## Hf2Ag2ZnF14 [C2/m, #12]
DFT (PBEsol) results
heat of formation: -2.74 eV/atom

## TiTaMo5 [Fmm2, #42]
DFT (PBEsol) results
heat of formation: -0.06 eV/atom

## Pb2LaTaO6 [C2/m]
r2SCAN meta-GGA results
heat of formation: -2.56 eV/atom

## ZnBiP [P3m1, #156]
MACE-MPA-0 (machine-learned potential) results
heat of formation: 0.12 eV/atom

## SnSe2 [P2_1/c, #14]
r²SCAN+rVV10 results
remark: doubtful: it includes the strain energy of another functional's geometry
heat of formation: -0.36 eV/atom
observed: SnSe2 (P-3m1): formation enthalpy = -120 kJ/mol (298 K, thermochemical tables)

## Ag2CaI4 [C2/m]
DFT (PBEsol) results
heat of formation: -0.95 eV/atom

## teepleite (Na2H4BO4Cl)
MACE-MPA-0+D3(BJ) (machine-learned potential) results
heat of formation: -1.80 eV/atom

## SrRh2Si2 [I4/mmm, #139]
HSE06 hybrid DFT results
heat of formation: -1.07 eV/atom

## CrAs2 [Pnnm, #58]
PET-OMat-S (machine-learned potential) results
remark: not the ground state
heat of formation: -0.10 eV/atom

## Cd3Be2Se4Te [Imm2]
PET-OMAD-S (machine-learned potential) results
heat of formation: -0.54 eV/atom

## Ba3V2O7 [I4/mmm, #139], ferromagnetic configuration
DFT-LDA results
remark: doubtful: it includes the strain energy of another functional's geometry
heat of formation: -3.20 eV/atom

## Ag4SiCO6 [Pm, #6]
MACE-MPA-0 (machine-learned potential) results
heat of formation: -1.16 eV/atom